DFT results

Al₃GaIn₂As₆ [Cm], biaxially strained by +1% in the (010) plane; SevenNet-l3i5 (machine-learned potential); strain-induced change in total energy 1.738 meV atom⁻¹; mean biaxial stress (tension positive) 1.083 GPa
IrSrBa₂O₆ [Fm3̄m]; AM05 (remark: not the ground state; doubtful: it includes the strain energy of another functional's geometry); formation energy per atom -2.02 eV/atom
Hg₂CdTe₃ [Imm2], biaxially strained by -1.2% in the (001) plane; DFT (LDA); strain-induced change in total energy 1.266 meV atom⁻¹; mean biaxial stress (tension positive) -0.510 GPa
ZrAl₂SrO₆ [R32], at a pressure of 4 GPa; DFT-PBEsol; volume change -2.047 %
Pt5Co4Pd [P4/m]; DFT-PBE; magnetic moment 0.97 Bohr magnetons per atom
HfSiC₂ [R3m], [11̄00] axis strained uniaxially by +0.5%; DFT-PBE; cell length a 3.321 Å; unit cell dimension c 16.77 Å; ρ_calc 7.191 g/cm3; average nearest-neighbour interatomic distance 1.976 Å; minimum distance from Hf to its nearest neighbors 2.109 Å; longest Hf bond length in the first coordination shell 2.224 Å
Al₁₂Mo₂NbTa [Pmmm]; MACE-MPA-0 (machine-learned potential); formation energy per atom -0.36 eV/atom
ZnCdAl4O8 [F-43m]; DFT-PBE; calculated minimum direct band gap 3.110 eV
Hf2ZrC2N [P3m1]; PET-MAD-S 1.6 (machine-learned potential); formation energy per atom -1.45 eV/atom
CoKO₂ [I4̄], biaxially strained by -1.5% in the (001) plane; DFT-PBE; cell length a 5.678 Å; unit cell dimension c 7.504 Å; ρ_calc 3.570 g/cm3; average nearest-neighbour interatomic distance 2.062 Å; minimum distance from K to its nearest neighbors 2.739 Å; longest K bond length in the first coordination shell 2.739 Å; vs experimental value: unstrained CoKO2 (tetragonal, P4/nmm): density = 3.65 g/cm³ (powder, directly measured, not X-ray density)
NbHf₂Sc [Pmm2]; optB88-vdW; density of states within about 0.2 eV of the Fermi energy 0.947 states/eV per atom; average Fermi velocity 2.911 10⁵ m/s
wurtzite InAs [P63mc], -1% biaxial strain in the (0001) plane; DFT-PBEsol; lowest zone-centre optic mode frequency (negative when imaginary) 36.58 cm^-1
theta-Ga2Cu [P4/mmm], on the lattice of Al2Cu; DFT-PBEsol; density of states within about 0.2 eV of the Fermi energy 0.326 states/eV per atom; GH 32.68 GPa; Hill-averaged Young's modulus 87.36 GPa; C11 158.3 GPa; C12 23.22 GPa; C13 80.64 GPa
Si₂GeSn [Pmm2], biaxially strained by +2% in the (001) plane; DFT-PBE (remark: without LO-TO splitting); highest optical phonon frequency at Γ 411 cm^-1
WNbS₂Se₂ [P6̄m2], at a pressure of 1 GPa; PBE+D3(BJ); cell volume per atom 18.8 Å³/atom
In₂PI [R3m], at a pressure of 1 GPa; PBE+D3(BJ); volume change -4.187 %
SnGe [P6₃mc]; DFT-PBE; cell volume per atom 30.3 Å³/atom
PtCoFe₆ [Amm2]; DFT-PBEsol; formation energy per atom -0.02 eV/atom
YScInN3 [Imm2]; DFT-PBE; formation energy per atom -1.11 eV/atom
scandium aluminate [R3c]; vdW-DF-C09; cell volume per atom 9.8 Å³/atom; vs experimental value: ScAlO3 (Pnma): volume = 9.30 Å³/atom (diffraction)
ScTiLa₂O₆ [P4/mmm]; DFT-PBEsol; cell volume per atom 12.5 Å³/atom
Ni₂Pt [Immm]; r²SCAN+rVV10; density of states within about 0.2 eV of the Fermi energy 1.126 states/eV per atom; average Fermi velocity 3.305 10⁵ m/s; spin polarisation in the vicinity of the Fermi level -73.05 %; maximum atom-resolved spin moment 0.837 μ_B
platinum diarsenide [Pnnm]; DFT-PBE; density of states within about 0.2 eV of the Fermi energy 0.142 states/eV per atom; GH 68.91 GPa; Hill-averaged Young's modulus 175.3 GPa; νH 0.272; vL (polycrystal) 4.721 km s⁻¹; shear sound speed (polycrystalline) 2.642 km s⁻¹
Cu [Fm-3m], at 4 GPa; DFT-PBEsol; cell volume per atom 11.1 Å³/atom; vs experimental value: Cu (Fm-3m) at ambient pressure: volume = 11.81 Å³/atom (diffraction)